Calculated properties

HfZr3Se8 (P-3m1) by PBE+D3(BJ) => bulk elastic modulus 36 GPa
Ge by DFT-PBE => bulk elastic modulus 59 GPa; vs experiment: bulk modulus = 77 GPa (diamond cubic)
MoN2Ta (P-3m1) by DFT-PBE => bulk elastic modulus 335 GPa
As3In6P2Sb (Pm) by SevenNet-l3i5 (machine-learned potential) => bulk elastic modulus 47 GPa
In4AlGa3S4Se4 (Pm) by MACE-MPA-0+D3(BJ) (machine-learned potential) => bulk elastic modulus 28 GPa
Be2ZnCd3Te6 (P1) by DFT-PBEsol => bulk elastic modulus 48 GPa
HfPtS4 (P2/m) by PBE+D3(BJ) => bulk elastic modulus 42 GPa
ordered In2Te2.5S0.5 (Cm) by DFT-PBEsol => bulk elastic modulus 22 GPa